DFT results

According to LDA, FeB-type hafnium monosilicide (No. 62) has a volume per atom of 16 Å^3/atom. Experiment gives HfSi (Pnma) a volume of 16.97 Å³/atom (diffraction).